crystal	symmetry	system	method	remark	result	measured
eta2-AlCu	#12	relaxed from P-1	DFT-PBEsol	-	calculated band gap 0.00 eV	band gap 0 eV (metallic, no gap)
K$_2$CO$_3$ (pearl ash)	#194	uniaxially strained by +1.5% along [0001]	DFT-PBE	-	cell length a 5.769 Å; c 7.242 Å; mass per unit volume 2.199 g/cm^3; mean distance to the closest neighbouring atom 1.808 Å; d$_{min}$(K–first shell) 2.717 Å; maximum first-shell bond length around potassium 2.907 Å	unstrained K2CO3 (P21/c): density 2.42 g/cm³ (293 to 298 K); unstrained K2CO3 (α, P63/mmc): a = 5.7, c = 7.31 Å (823 K)
SrTiO$_3$ (strontium titanium oxide)	#194	uniaxially strained by -1% along [1-100]	DFT-HSE06	-	calculated lowest direct band-gap energy E$_{dir}$ 3.367 eV	unstrained SrTiO3 (Pm-3m): smallest direct gap 3.85 eV (spectroscopic ellipsometry at room temperature)
La3LuO6	P3m1	-	DFT-PBEsol	-	mass per unit volume 7.558 g/cm^3; mean distance to the closest neighbouring atom 2.338 Å; cell length a 3.830 Å; c 11.89 Å; average nearest-neighbor distance at the 4-coordinate Lu site 2.225 Å	-
antifluorite diberyllium carbide	-	under biaxial strain of +0.8% in the (110) plane	DFT (LDA)	-	strain energy 1.077 meV atom⁻¹; average in-plane normal stress (+ tensile, − compressive) 4.514 GPa	-
NaSnP	P63mc	-	AM05	-	calculated lowest direct band-gap energy E$_{dir}$ 1.209 eV	-
Ge$_3$N$_4$ (germanium(IV) nitride)	#220	-	DFT-PBE	-	calculated band gap 1.60 eV	-
NiPdAl$_2$	#11	-	SevenNet-0 (machine-learned potential)	without LO-TO splitting	ω$_{max}$(Γ) 320 cm⁻¹	-